Computed values

crystal & space group & system & theory & remark & result & lab value \\
\hline
wurtzite-structure AlN with 8.33% of its cation sites occupied by B & - & stress-free, one quasi-random Al44B4N48 cell & DFT-LDA & not checked against measurements & a 3.046 Å; cell length c 4.876 Å & - \\
rutile TiO2 with 1 Sc for Ti and 1 interstitial Li in 8 formula units & - & lowest arrangement found, stress-free, space group P1, the ideal rutile cell's axes a ≤ b & r2SCAN+rVV10 & not checked against measurements & lattice constant a 4.600 Å; lattice parameter b 4.736 Å; unit-cell dimension c 2.964 Å; volume per f.u. 32.28 Å3; maximum angular distortion of the unit cell from 90° 1.2 degrees & - \\
Ca$_2$Zn$_3$Sn$_6$ & Cmcm, #63 & axes c < a < b & r2SCAN meta-GGA & - & lattice constant a 6.365 Å; lattice parameter b 26.733 Å; cell length c 6.362 Å & - \\
layered hexagonal Zn$_{0.67}$Mg$_{0.33}$O, held flat, with Ga substituted on 12.5% of cation sites and 6.25% of cation sites left vacant for charge compensation & - & stress-free, one quasi-random Zn23Mg16Ga6O48 cell & r2SCAN meta-GGA & not checked against measurements & a 3.440 Å; cell length c 4.313 Å & - \\
polar orthorhombic (Pca21) Hf$_{0.5}$Zr$_{0.5}$O$_2$ with Ca on 6.25% of the cation sites and compensating vacancies on 3.12% of the O sites & - & (111) film at +2% biaxial strain, one quasi-random Hf15Zr15Ca2O62 cell & r2SCAN meta-GGA & not checked against measurements & a 5.306 Å; lattice constant b 5.101 Å; cell length c 5.148 Å & - \\
Ti-doped polar orthorhombic Hf$_{0.5}$Zr$_{0.5}$O$_2$ (Pca2₁) with Ti on 6.25% of cation sites & - & (001) film at +1% biaxial strain, one quasi-random Hf15Zr15Ti2O64 cell & DFT-LDA & not checked against measurements & a 5.237 Å; lattice constant b 5.026 Å; cell length c 4.967 Å & - \\
perovskite SrTiO$_3$ with 4 Sr replaced by Ca in a supercell of 8 formula units & - & one quasi-random cell, (001) film clamped to the lattice of SrMoO3, space group Pm, pseudocubic axes a ≤ b & GGA-PBEsol & not checked against measurements; for one orientation of the dopants & lattice constant a 3.951 Å; lattice parameter b 3.951 Å; unit-cell dimension c 3.781 Å; volume per f.u. 59.03 Å3 & - \\
NaCl-type GaN with Y substituting 33.3% of the cations & - & stress-free, one quasi-random Ga32Y16N48 cell & r2SCAN+rVV10 & not checked against measurements & a 4.558 Å & - \\
YAlSi & Cmcm & axes a < c < b & r2SCAN meta-GGA & - & lattice constant a 3.987 Å; lattice parameter b 10.335 Å; cell length c 5.707 Å & a = 3.995, b = 10.298, c = 5.708 Å (powder XRD refinement, on the paper's own axes) \\
perovskite SrTiO3 with 6 Ca for Sr in 8 formula units & - & one quasi-random cell, stress-free, space group P42mc, pseudocubic axes a ≤ b ≤ c & GGA-PBEsol & not checked against measurements & lattice constant a 3.816 Å; lattice parameter b 3.816 Å; unit-cell dimension c 3.880 Å; volume per f.u. 56.49 Å3 & - \\
Cu3Au-type PtCu$_3$ & - & - & r2SCAN meta-GGA & - & lattice constant a 3.684 Å & a = 3.682 Å (ordered Cu3Au type) \\
Mg and Si co-doped wurtzite AlN (8.33% and 8.33% of cation sites, respectively) & - & (0001) film at -3% biaxial strain, one quasi-random Al40Mg4Si4N48 cell & GGA-PBEsol & not checked against measurements & a 3.025 Å; cell length c 5.081 Å & - \\
wurtzite-structure AlN with 50% of its cation sites occupied by Sc & - & (0001) film at -2% biaxial strain, one quasi-random Al24Sc24N48 cell & r2SCAN+rVV10 & not checked against measurements & a 3.317 Å; cell length c 5.018 Å & - \\
Pt2Te3 & R-3m & - & r2SCAN meta-GGA & without dispersion, so weakly bound layers or chains may lie too far apart & a$_{hex}$ 4.020 Å; hexagonal lattice constant c 53.360 Å & - \\
HfO$_2$:(Al,Nb) in the polar Pca2₁ phase, on 6.25% and 6.25% of cation sites respectively & - & stress-free, one quasi-random Hf28Al2Nb2O64 cell & DFT-LDA & not checked against measurements & a 5.179 Å; lattice constant b 4.941 Å; cell length c 4.975 Å & - \\
Mg and Nb co-doped wurtzite GaN (25% and 12.5% of cation sites, respectively) & - & stress-free, one quasi-random Ga30Mg12Nb6N48 cell & HSE06 hybrid DFT & not checked against measurements & a 3.266 Å; cell length c 5.221 Å & - \\
LiIrSn4 & I4/mcm & - & r2SCAN meta-GGA & - & lattice constant a 6.624 Å; cell length c 11.398 Å & a = 6.556, c = 11.286 Å (diffraction) \\
rutile TiO2 with 1 Si for Ti in 8 formula units & - & (110) film clamped to the lattice of IrO2, space group Cm, the ideal rutile cell's axes a ≤ b & DFT-LDA & not checked against measurements; for one orientation of the dopants & lattice constant a 4.433 Å; lattice parameter b 4.433 Å; unit-cell dimension c 3.140 Å; volume per f.u. 30.83 Å3; maximum angular distortion of the unit cell from 90° 1.1 degrees & - \\
wurtzite AlN with Y on 33.3% of the cation sites & - & (0001) film at 0% biaxial strain, one quasi-random Al32Y16N48 cell & r2SCAN meta-GGA & not checked against measurements & a 3.350 Å; cell length c 5.182 Å & - \\
HfO$_2$:(In,Ta) in the polar Pca2₁ phase, on 3.12% and 3.12% of cation sites respectively & - & stress-free, one quasi-random Hf30InTaO64 cell & HSE06 hybrid DFT & not checked against measurements & a 5.247 Å; lattice constant b 5.032 Å; cell length c 5.062 Å & - \\
layered hexagonal (held flat) AlN with Sc on 25% of the cation sites, with the dopants filling whole columns along c & - & stress-free, Al36Sc12N48 cell & DFT-LDA & - & a 3.365 Å; cell length c 4.236 Å & - \\
polar orthorhombic (Pca21) HfO$_2$ with Al on 12.5% of the cation sites and compensating vacancies on 3.12% of the O sites & - & stress-free, one quasi-random Hf28Al4O62 cell & r2SCAN meta-GGA & not checked against measurements; a more distorted form of the stress-free polar phase is lower & a 5.278 Å; lattice constant b 4.982 Å; cell length c 5.046 Å & - \\
ZB Al$_{0.75}$Sc$_{0.25}$N containing 2.08% calcium and 2.08% zirconium (cation basis) & - & stress-free, one quasi-random Al34Sc12ZrCaN48 cell & r2SCAN+rVV10 & not checked against measurements & a 4.521 Å & - \\
w-Al$_{0.833}$Ga$_{0.167}$N with a 180° domain wall on (10$\bar{1}$0) & - & the zigzag inversion boundary IDB*, one random arrangement of 216 sites & r2SCAN+rVV10 & - & lattice parameter a of a single domain 3.115 Å; c (single domain) 5.013 Å & - \\
Hf$_2$Ni$_2$Sn & P4$_2$/mnm, #136 & - & r2SCAN meta-GGA & - & lattice constant a 7.018 Å; cell length c 6.744 Å & a = 7.031, c = 6.761 Å (single crystal, X-ray diffraction) \\
YZnSn & P63/mmc & - & r2SCAN meta-GGA & - & lattice constant a 4.455 Å; cell length c 16.159 Å & - \\
perovskite-structured KNbO$_3$ & - & (001) film at +2% biaxial strain, space group Amm2, pseudocubic axes a ≤ b & DFT-LDA & not checked against measurements & lattice constant a 4.043 Å; lattice parameter b 4.043 Å; unit-cell dimension c 3.906 Å; volume per f.u. 63.86 Å3; average M–X–M angle between connected octahedra 171.1 degrees & - \\
perovskite-phase SrHfO$_3$ with 1 magnesium substituted for hafnium and 1 oxygen vacancy for every 8 formula units & - & lowest arrangement found, stress-free, space group P1, pseudocubic axes a ≤ b ≤ c & GGA-PBEsol & not checked against measurements & lattice constant a 4.061 Å; lattice parameter b 4.061 Å; unit-cell dimension c 4.067 Å; volume per f.u. 67.08 Å3; average M–X–M angle between connected octahedra 157.1 degrees; maximum angular distortion of the unit cell from 90° 0.3 degrees & - \\
polar orthorhombic (Pca21) Hf$_{0.5}$Zr$_{0.5}$O$_2$ with Ga on 6.25% of the cation sites and compensating vacancies on 1.56% of the O sites & - & stress-free, one quasi-random Hf15Zr15Ga2O63 cell & GGA-PBEsol & not checked against measurements & a 5.235 Å; lattice constant b 5.023 Å; cell length c 5.054 Å & - \\
ZB AlN containing 8.33% boron and 8.33% lutetium (cation basis) & - & stress-free, one quasi-random Al40B4Lu4N48 cell & DFT-LDA & not checked against measurements & a 4.340 Å & - \\
wurtzite Al0.75Sc0.25N with La on 8.33% of the cation sites & - & stress-free, one quasi-random Al32Sc12La4N48 cell & r2SCAN+rVV10 & not checked against measurements & a 3.292 Å; cell length c 5.093 Å & - \\
yttrium- and tantalum-doped TiO$_2$ anatase (1 Y and 1 Ta in place of titanium in 16 formula units) & - & lowest arrangement found, stress-free, space group P1, the ideal anatase cell's axes a ≤ b & DFT-LDA & not checked against measurements & lattice constant a 3.769 Å; lattice parameter b 3.773 Å; unit-cell dimension c 9.656 Å; volume per f.u. 34.33 Å3; maximum angular distortion of the unit cell from 90° 0.4 degrees & - \\